Calculated properties

| Crystal | Space group | Theory | Atomic volume [Å^3/atom] | experiment |
|---|---|---|---|---|
| SnCs<sub>2</sub>P<sub>2</sub>Se<sub>6</sub> | P2<sub>1</sub>/c, #14 | vdW-DF-cx | 32 | volume 32.97 Å³/atom (293 K, diffraction) |
| La<sub>10</sub>OSe<sub>14</sub> | I4<sub>1</sub>/acd, #142 | revPBE | 28 | volume 26.70 Å³/atom (293 K, diffraction) |
| Sn<sub>4</sub>Ni<sub>3</sub> | C2/m, #12 | HSE06+D3 | 17 | volume 17.86 Å³/atom (diffraction) |
| monoclinic GaTlSe<sub>2</sub> | - | PBE0 | 29 | volume 28.00 Å³/atom (diffraction) |
| TbN | Fm-3m | DFT-PBEsol | 15 | volume 15.01 Å³/atom (diffraction) |
| InBiBa<sub>2</sub>S<sub>5</sub> | Cmc2<sub>1</sub>, #36 | r2SCANh | 28 | volume 27.36 Å³/atom (293 K, diffraction) |
| C14 Os<sub>2</sub>Y | - | PET-OMATPES (a learned potential that was trained on r2SCAN), at its own relaxed structure and not DFT's | 18 | - |
| CuSe<sub>3</sub>Br | Pmna, #53 | DFT-r2SCAN | 26 | volume 24.80 Å³/atom (diffraction) |
| CoRbF<sub>3</sub> | Pm-3m, #221 | r2SCANh | 14 | - |
| GdIn3 | Pm-3m | B3LYP | 26 | - |
| C-type Y<sub>2</sub>O<sub>3</sub> | - | PBE0 | 15 | volume 14.87 Å³/atom (diffraction) |
| CdEuGeS<sub>4</sub> | Ama2, #40 | DFT-PBEsol | 23 | - |
| alpha-Sm | R-3m | DFT-r2SCAN | 34 | volume 33.12 Å³/atom (diffraction) |
| Laves phase Bi<sub>2</sub>Cs | - | HSEsol | 37 | - |
| TbMnO3 | Pnma | PBE0 | 11 | volume 11.43 Å³/atom (diffraction) |
| rock-salt AgBr | Fm-3m | MACE-MPA-0 (a learned potential that was trained on PBE), at its own relaxed structure and not DFT's | 25 | volume 24.04 Å³/atom (diffraction) |